Simulation summary

mBEEF predicts that ordered NbMo0.5W0.5S5 [P-4m2] (remark: doubtful) has a density of states within about 0.4 eV of the Fermi level of 0.376 states/eV per atom.

GGA-PBEsol predicts that Cs2UO2Cl4 [C2/m] (ε_biax = +2.25% in the (001) plane) has an energy relative to the unstrained cell of 1.852 meV/atom and a mean in-plane stress, positive in tension of 0.441 GPa.

PET-MAD-S 1.6 (machine-learned potential) predicts that Bi2InS4I [C2/m] (-3% biaxial strain in the (001) plane) has a volume of 26.4 Å³ per atom.

PET-MAD-S 1.6 (machine-learned potential) gives In7PAs4Sb2 [R3m] a volume of 29.8 Å³ per atom.

CHGNet 0.3.0 (machine-learned potential) gives LiCoF4 [Cmmm] (remark: not the ground state) a volume of 11.2 Å³ per atom. Experimentally, LiCoF4 (P21/c) has a volume of 10.65 Å³/atom (diffraction).

HSE predicts that Cu2HgSiS4 [I-42m] (P = 2 GPa) has a lattice constant a of 5.432 Å, a lattice constant c of 10.31 Å, a density of 5.281 g/cm³, a mean distance to the nearest neighbour of 2.226 Å, a shortest distance from Hg to its first shell of neighbours of 2.547 Å and a longest distance from Hg to its first shell of neighbours of 2.547 Å. Measurements on Cu2HgSiS4 (orthorhombic, Pmn21) at ambient pressure find a density of 5.2271 g/cm³ (X-ray density).

HSE predicts that Sn2SeSO10 [C2] (P = 6 GPa) has a theoretical smallest direct gap of 4.603 eV.

MACE-MPA-0 (machine-learned potential) gives Y5FeAg4 [P4/mmm] a volume of 23.5 Å³ per atom.

r²SCAN gives ε-Bi2O3 a volume of 18.1 Å³ per atom. Experiment gives it a volume of 17.62 Å³/atom (293 K, diffraction).

r²SCAN gives ordered Ba0.5Sr0.5Al2O4 [P-31m] a volume of 13.6 Å³ per atom.

HSE gives Hf6SnBi2 [P-62m] (ε_[0001] = -1.5%, uniaxial) a density of states within about 0.2 eV of the Fermi level of 0.284 states/eV per atom.

GGA-PBEsol gives a sheet of SnGeS3 an electron affinity of 3.77 eV.